formula	space group	system	expt.	functional	remark	result
Cu3TaTe2Se2	Cmm2	temperature: 300	-	Boltzmann equation in the hybrid HSE06	-	average lattice thermal conductivity at 300 K from the Boltzmann transport equation (HSE06) 3.49 W/m·K; lattice contribution to the thermal conductivity at 300 K, minimized over direction (Boltzmann equation, HSE06 hybrid functional) 3.35 W/m·K; HSE06 Boltzmann-transport lattice thermal conductivity anisotropy (highest/lowest direction) at 300 K 1.06; average phonon linewidth as a percentage of frequency at 300 K from a BTE calculation at the HSE06 level 1.94 %; relative weight of the Wigner coherence term in κ_lat at 300 K (BTE with the HSE06 hybrid functional) 1.35 %
PbGeTe2	Pm, No. 6	temperature: 300	-	Boltzmann equation in the hybrid HSE06	-	average lattice thermal conductivity at 300 K from the Boltzmann transport equation (HSE06) 1.41 W/m·K; lattice contribution to the thermal conductivity at 300 K, minimized over direction (Boltzmann equation, HSE06 hybrid functional) 1.00 W/m·K; HSE06 Boltzmann-transport lattice thermal conductivity anisotropy (highest/lowest direction) at 300 K 1.91; average phonon linewidth as a percentage of frequency at 300 K from a BTE calculation at the HSE06 level 3.55 %; relative weight of the Wigner coherence term in κ_lat at 300 K (BTE with the HSE06 hybrid functional) 5.53 %
LiHgVO4	Cmcm, No. 63	temperature: 300, grain: 50	-	Boltzmann equation in the hybrid HSE06	-	average lattice thermal conductivity at 300 K from the Boltzmann transport equation (HSE06) 2.35 W/m·K; lattice contribution to the thermal conductivity at 300 K, minimized over direction (Boltzmann equation, HSE06 hybrid functional) 1.29 W/m·K; HSE06 Boltzmann-transport lattice thermal conductivity anisotropy (highest/lowest direction) at 300 K 2.29; average phonon linewidth as a percentage of frequency at 300 K from a BTE calculation at the HSE06 level 6.10 %; relative weight of the Wigner coherence term in κ_lat at 300 K (BTE with the HSE06 hybrid functional) 11.36 %; HSE06 mean lattice thermal conductivity κ_lat at 300 K including boundary scattering in 50 nm grains 1.7 W/m·K
kesterite Ag2ZnGeS4	-	temperature: 300	-	Boltzmann equation in the hybrid HSE06	-	average lattice thermal conductivity at 300 K from the Boltzmann transport equation (HSE06) 1.10 W/m·K; lattice contribution to the thermal conductivity at 300 K, minimized over direction (Boltzmann equation, HSE06 hybrid functional) 0.99 W/m·K; HSE06 Boltzmann-transport lattice thermal conductivity anisotropy (highest/lowest direction) at 300 K 1.16; average phonon linewidth as a percentage of frequency at 300 K from a BTE calculation at the HSE06 level 3.98 %; relative weight of the Wigner coherence term in κ_lat at 300 K (BTE with the HSE06 hybrid functional) 10.39 %
MgHg2ZnSe4	I-4, No. 82	temperature: 300	-	Boltzmann equation in the hybrid HSE06	-	average lattice thermal conductivity at 300 K from the Boltzmann transport equation (HSE06) 1.31 W/m·K; lattice contribution to the thermal conductivity at 300 K, minimized over direction (Boltzmann equation, HSE06 hybrid functional) 1.29 W/m·K; HSE06 Boltzmann-transport lattice thermal conductivity anisotropy (highest/lowest direction) at 300 K 1.06; average phonon linewidth as a percentage of frequency at 300 K from a BTE calculation at the HSE06 level 4.00 %; relative weight of the Wigner coherence term in κ_lat at 300 K (BTE with the HSE06 hybrid functional) 7.00 %
Ba2CaP2	Cmc2_1, No. 36	temperature: 300	-	Boltzmann equation in the hybrid HSE06	-	average lattice thermal conductivity at 300 K from the Boltzmann transport equation (HSE06) 1.82 W/m·K; lowest principal lattice thermal conductivity κ_lat at T = 300 K with the HSE06 hybrid functional 1.58 W/m·K; lattice thermal conductivity anisotropy κ_max/κ_min at 300 K (HSE06) 1.39; mean relative phonon linewidth at 300 K (HSE06) 2.3 %; relative weight of the Wigner coherence term in κ_lat at 300 K (BTE with the HSE06 hybrid functional) 7.14 %
Mg2ZnAs2	P3m1, No. 156	temperature: 300	-	Boltzmann equation in the hybrid HSE06	-	average lattice thermal conductivity at 300 K from the Boltzmann transport equation (HSE06) 1.73 W/m·K; lattice contribution to the thermal conductivity at 300 K, minimized over direction (Boltzmann equation, HSE06 hybrid functional) 1.21 W/m·K; HSE06 Boltzmann-transport lattice thermal conductivity anisotropy (highest/lowest direction) at 300 K 1.64; average phonon linewidth as a percentage of frequency at 300 K from a BTE calculation at the HSE06 level 4.34 %; relative weight of the Wigner coherence term in κ_lat at 300 K (BTE with the HSE06 hybrid functional) 12.87 %
PbTi2O6	Pbcn, No. 60	temperature: 300, grain: 20	-	Boltzmann equation in the hybrid HSE06	-	average lattice thermal conductivity at 300 K from the Boltzmann transport equation (HSE06) 3.92 W/m·K; lattice contribution to the thermal conductivity at 300 K, minimized over direction (Boltzmann equation, HSE06 hybrid functional) 3.07 W/m·K; HSE06 Boltzmann-transport lattice thermal conductivity anisotropy (highest/lowest direction) at 300 K 1.49; average phonon linewidth as a percentage of frequency at 300 K from a BTE calculation at the HSE06 level 2.92 %; relative weight of the Wigner coherence term in κ_lat at 300 K (BTE with the HSE06 hybrid functional) 19.63 %; HSE06 mean lattice thermal conductivity κ_lat at 300 K including boundary scattering in 20 nm grains 2.12 W/m·K
SrCrReO6	P312, No. 149	temperature: 300	-	Boltzmann equation in the hybrid HSE06	without scattering by spins	average lattice thermal conductivity at 300 K from the Boltzmann transport equation (HSE06) 4.62 W/m·K; lattice contribution to the thermal conductivity at 300 K, minimized over direction (Boltzmann equation, HSE06 hybrid functional) 3.23 W/m·K; HSE06 Boltzmann-transport lattice thermal conductivity anisotropy (highest/lowest direction) at 300 K 1.64
inverse spinel NiFe2O4	Imma	temperature: 300	NiFe2O4 (Fd-3m): thermal conductivity = 12.3 W/(m K) (polycrystal, 93.3% dense, 300 K, laser flash diffusivity)	Boltzmann equation in the hybrid HSE06	without scattering by spins	average lattice thermal conductivity at 300 K from the Boltzmann transport equation (HSE06) 27.51 W/m·K; lattice contribution to the thermal conductivity at 300 K, minimized over direction (Boltzmann equation, HSE06 hybrid functional) 26.58 W/m·K; HSE06 Boltzmann-transport lattice thermal conductivity anisotropy (highest/lowest direction) at 300 K 1.07
zircon-type scandium vanadate	I4_1/amd, No. 141	temperature: 300	-	Boltzmann equation in the hybrid HSE06	-	average lattice thermal conductivity at 300 K from the Boltzmann transport equation (HSE06) 3.49 W/m·K; lattice contribution to the thermal conductivity at 300 K, minimized over direction (Boltzmann equation, HSE06 hybrid functional) 3.30 W/m·K; HSE06 Boltzmann-transport lattice thermal conductivity anisotropy (highest/lowest direction) at 300 K 1.09; average phonon linewidth as a percentage of frequency at 300 K from a BTE calculation at the HSE06 level 4.53 %; relative weight of the Wigner coherence term in κ_lat at 300 K (BTE with the HSE06 hybrid functional) 22.12 %
SrTa2O6	Pnma	temperature: 300	-	Boltzmann equation in the hybrid HSE06	-	average lattice thermal conductivity at 300 K from the Boltzmann transport equation (HSE06) 4.85 W/m·K; lattice contribution to the thermal conductivity at 300 K, minimized over direction (Boltzmann equation, HSE06 hybrid functional) 3.16 W/m·K; HSE06 Boltzmann-transport lattice thermal conductivity anisotropy (highest/lowest direction) at 300 K 2.35; average phonon linewidth as a percentage of frequency at 300 K from a BTE calculation at the HSE06 level 2.20 %; relative weight of the Wigner coherence term in κ_lat at 300 K (BTE with the HSE06 hybrid functional) 11.93 %
CsAlF4 (cesium tetrafluoroaluminate)	P-62m, No. 189	temperature: 300	-	Boltzmann equation in the hybrid HSE06	-	average lattice thermal conductivity at 300 K from the Boltzmann transport equation (HSE06) 1.62 W/m·K; lattice contribution to the thermal conductivity at 300 K, minimized over direction (Boltzmann equation, HSE06 hybrid functional) 0.47 W/m·K; HSE06 Boltzmann-transport lattice thermal conductivity anisotropy (highest/lowest direction) at 300 K 8.44; average phonon linewidth as a percentage of frequency at 300 K from a BTE calculation at the HSE06 level 5.14 %; relative weight of the Wigner coherence term in κ_lat at 300 K (BTE with the HSE06 hybrid functional) 15.83 %
Li2CaSiO4 (lithium calcium silicate)	I-42m, No. 121	temperature: 300	-	Boltzmann equation in the hybrid HSE06	-	average lattice thermal conductivity at 300 K from the Boltzmann transport equation (HSE06) 6.52 W/m·K; lattice contribution to the thermal conductivity at 300 K, minimized over direction (Boltzmann equation, HSE06 hybrid functional) 4.78 W/m·K; HSE06 Boltzmann-transport lattice thermal conductivity anisotropy (highest/lowest direction) at 300 K 1.55; average phonon linewidth as a percentage of frequency at 300 K from a BTE calculation at the HSE06 level 2.10 %; relative weight of the Wigner coherence term in κ_lat at 300 K (BTE with the HSE06 hybrid functional) 6.00 %
HfS3 (hafnium trisulfide)	P2_1/m, No. 11	temperature: 300	-	Boltzmann equation in the hybrid HSE06+D3	-	average lattice thermal conductivity at 300 K from the Boltzmann transport equation (HSE06) 13.96 W/m·K; lattice contribution to the thermal conductivity at 300 K, minimized over direction (Boltzmann equation, HSE06 hybrid functional) 2.28 W/m·K; HSE06 Boltzmann-transport lattice thermal conductivity anisotropy (highest/lowest direction) at 300 K 11.51; average phonon linewidth as a percentage of frequency at 300 K from a BTE calculation at the HSE06 level 0.92 %; relative weight of the Wigner coherence term in κ_lat at 300 K (BTE with the HSE06 hybrid functional) 0.64 %
GaSiO3	P21	temperature: 300	-	Boltzmann equation in the hybrid HSE06	-	average lattice thermal conductivity at 300 K from the Boltzmann transport equation (HSE06) 3.58 W/m·K; lattice contribution to the thermal conductivity at 300 K, minimized over direction (Boltzmann equation, HSE06 hybrid functional) 2.90 W/m·K; HSE06 Boltzmann-transport lattice thermal conductivity anisotropy (highest/lowest direction) at 300 K 1.47; mean relative phonon linewidth at 300 K (HSE06) 2.3 %; relative weight of the Wigner coherence term in κ_lat at 300 K (BTE with the HSE06 hybrid functional) 10.32 %
BaCa2O3	P-3m1, No. 164	temperature: 300	-	Boltzmann equation in the hybrid HSE06	-	average lattice thermal conductivity at 300 K from the Boltzmann transport equation (HSE06) 3.82 W/m·K; lattice contribution to the thermal conductivity at 300 K, minimized over direction (Boltzmann equation, HSE06 hybrid functional) 3.24 W/m·K; HSE06 Boltzmann-transport lattice thermal conductivity anisotropy (highest/lowest direction) at 300 K 1.27; average phonon linewidth as a percentage of frequency at 300 K from a BTE calculation at the HSE06 level 3.66 %; relative weight of the Wigner coherence term in κ_lat at 300 K (BTE with the HSE06 hybrid functional) 7.99 %
BaW2O4(PO4)2	P2_1/c, No. 14	temperature: 300	-	Boltzmann equation in the hybrid HSE06	-	average lattice thermal conductivity at 300 K from the Boltzmann transport equation (HSE06) 2.57 W/m·K; lattice contribution to the thermal conductivity at 300 K, minimized over direction (Boltzmann equation, HSE06 hybrid functional) 1.78 W/m·K; HSE06 Boltzmann-transport lattice thermal conductivity anisotropy (highest/lowest direction) at 300 K 2.31; average phonon linewidth as a percentage of frequency at 300 K from a BTE calculation at the HSE06 level 1.70 %; relative weight of the Wigner coherence term in κ_lat at 300 K (BTE with the HSE06 hybrid functional) 9.92 %
SnS (tin monosulfide)	Pnma, No. 62	temperature: 300	thermal conductivity = 2.42 W/(m K) (single crystal, 300 K, light flash and DSC)	Boltzmann equation in the hybrid HSE06+D3	-	average lattice thermal conductivity at 300 K from the Boltzmann transport equation (HSE06) 2.79 W/m·K; lattice contribution to the thermal conductivity at 300 K, minimized over direction (Boltzmann equation, HSE06 hybrid functional) 1.94 W/m·K; HSE06 Boltzmann-transport lattice thermal conductivity anisotropy (highest/lowest direction) at 300 K 2.20; average phonon linewidth as a percentage of frequency at 300 K from a BTE calculation at the HSE06 level 2.22 %; relative weight of the Wigner coherence term in κ_lat at 300 K (BTE with the HSE06 hybrid functional) 4.80 %
CuZn3InS5	P1	temperature: 300	-	Boltzmann equation in the hybrid HSE06	-	average lattice thermal conductivity at 300 K from the Boltzmann transport equation (HSE06) 11.51 W/m·K; lattice contribution to the thermal conductivity at 300 K, minimized over direction (Boltzmann equation, HSE06 hybrid functional) 10.79 W/m·K; HSE06 Boltzmann-transport lattice thermal conductivity anisotropy (highest/lowest direction) at 300 K 1.16; average phonon linewidth as a percentage of frequency at 300 K from a BTE calculation at the HSE06 level 2.34 %; relative weight of the Wigner coherence term in κ_lat at 300 K (BTE with the HSE06 hybrid functional) 1.94 %
benitoite-type BaTiSi3O9	-	temperature: 300	-	Boltzmann equation in the hybrid HSE06	-	average lattice thermal conductivity at 300 K from the Boltzmann transport equation (HSE06) 3.10 W/m·K; lattice contribution to the thermal conductivity at 300 K, minimized over direction (Boltzmann equation, HSE06 hybrid functional) 2.45 W/m·K; HSE06 Boltzmann-transport lattice thermal conductivity anisotropy (highest/lowest direction) at 300 K 1.79; average phonon linewidth as a percentage of frequency at 300 K from a BTE calculation at the HSE06 level 1.90 %; relative weight of the Wigner coherence term in κ_lat at 300 K (BTE with the HSE06 hybrid functional) 17.00 %
zabuyelite (lithium carbonate)	-	temperature: 300	thermal conductivity = 1.463 W/(m K) (solid)	Boltzmann equation in the hybrid HSE06	-	average lattice thermal conductivity at 300 K from the Boltzmann transport equation (HSE06) 6.97 W/m·K; lattice contribution to the thermal conductivity at 300 K, minimized over direction (Boltzmann equation, HSE06 hybrid functional) 4.38 W/m·K; HSE06 Boltzmann-transport lattice thermal conductivity anisotropy (highest/lowest direction) at 300 K 2.04; average phonon linewidth as a percentage of frequency at 300 K from a BTE calculation at the HSE06 level 3.39 %; relative weight of the Wigner coherence term in κ_lat at 300 K (BTE with the HSE06 hybrid functional) 6.46 %
Cs2CdSnTe4	I-42m, No. 121	temperature: 300	-	Boltzmann equation in the hybrid HSE06	-	average lattice thermal conductivity at 300 K from the Boltzmann transport equation (HSE06) 0.60 W/m·K; lattice contribution to the thermal conductivity at 300 K, minimized over direction (Boltzmann equation, HSE06 hybrid functional) 0.36 W/m·K; HSE06 Boltzmann-transport lattice thermal conductivity anisotropy (highest/lowest direction) at 300 K 3.06; average phonon linewidth as a percentage of frequency at 300 K from a BTE calculation at the HSE06 level 3.74 %; relative weight of the Wigner coherence term in κ_lat at 300 K (BTE with the HSE06 hybrid functional) 12.31 %
MgInAlS4	P4_122, No. 91	temperature: 300	-	Boltzmann equation in the hybrid HSE06	-	average lattice thermal conductivity at 300 K from the Boltzmann transport equation (HSE06) 5.39 W/m·K; lattice contribution to the thermal conductivity at 300 K, minimized over direction (Boltzmann equation, HSE06 hybrid functional) 5.34 W/m·K; HSE06 Boltzmann-transport lattice thermal conductivity anisotropy (highest/lowest direction) at 300 K 1.03; average phonon linewidth as a percentage of frequency at 300 K from a BTE calculation at the HSE06 level 1.87 %; relative weight of the Wigner coherence term in κ_lat at 300 K (BTE with the HSE06 hybrid functional) 7.52 %